{"formula": "carborundum", "sg": "R-3m", "xc": "non-SCC DFTB (tight binding)", "cell volume per atom [Å³/atom]": 11, "experiment": "SiC (R3m): volume = 10.36 Å³/atom (diffraction)"}